Calculated properties

K$_3$Ag$_3$As$_2$(0001) surface (space group R$\bar{3}$m); r2SCAN+rVV10; ionization energy calculated with the slab's functional: 2.63 eV; electron affinity calculated with the slab's functional: 1.34 eV
CeHf$_2$W$_6$ (space group P$\bar{3}$m1), without spin polarization; PBE; cell volume per atom: 19.1 Å³ per atom
HfO2: polar orthorhombic HfO2 with 1 H added, in charge state +1, structure 88b0ec; r2SCAN; energy change from the start: -0.72 eV
wurtzite ZnS; r2SCAN; G: 35 GPa; Young's modulus (Y): 92 GPa [expt.: shear modulus 33.3 GPa (single crystal), Young's modulus 87.3 GPa (single crystal)]